InGaN2 (P3m1), -1.5% uniaxial strain along [1-100] | DFT-PBEsol (remark: doubtful: the gap is so narrow that the bands may be crossed or inverted) | computed direct band gap 0.130 eV [observed: In0.5Ga0.5N (alloy, wurtzite, P63mc): band gap = 1.75 eV (film, 295 K, optical absorption)]
KTeSeO6 (Imma) | rev-vdW-DF2 | DOS within ~0.4 eV of EF 0.095 states/eV per atom
Rb3TaO8 (I-42m) | vdW-DF-cx | mean atomic volume 16.8 Å3/atom [observed: volume = 16.76 Å³/atom (diffraction)]
TaMoSe4 (P-6m2) | DFT (LDA) | DOS within ~0.2 eV of EF 0.439 states/eV per atom
FeHfF7 (P21/m) | PBE+U | mean atomic volume 14.5 Å3/atom
rhombohedral BiAlO3 (R3c) | DFT-PBE (remark: doubtful: it includes the strain energy of another functional's geometry) | formation energy per atom -2.02 eV per atom
Sc3AlN4 (R-3m), +1.5% biaxial strain in the (10-10) plane, other dimensions held | optB86b-vdW | computed Eg 0.29 eV
Ru2Rh (Cmcm), -1% biaxial strain in the (100) plane | DFT-PBE | DOS within ~0.2 eV of EF 0.815 states/eV per atom
Sb4Ga4P5As3 (Cm) | PET-OMat-S (machine-learned potential) | frequency of the lowest Γ-point optical mode (negative values denote imaginary frequencies) 39.88 1/cm
AlN (Fm-3m) | GW (G0W0 from LDA) | computed Eg 6.05 eV [observed: AlN (hexagonal, P63mc): band gap = 6.28 eV (0 K)]
3R-MoS2 (R3m) | vdW-DF-cx (remark: doubtful: the differences between the cells may be largely numerical noise or rounding) | hole eff. mass (directional harmonic avg.) 0.693 m0 [observed: MoS2 (2H, P63/mmc): hole mass = 0.8 m_e (in the basal plane, 20 K, ARPES)]
simple cubic Sn | DFT-PBEsol | density 7.121 g/cc | mean nearest-neighbour (NN) spacing 3.025 Å | lattice parameter a 3.025 Å | mean bond length between the Sn site and its 6 nearest neighbours 3.025 Å [observed: Sn (white tin, I41/amd): density = 7.29 g/cm³ (288 K)]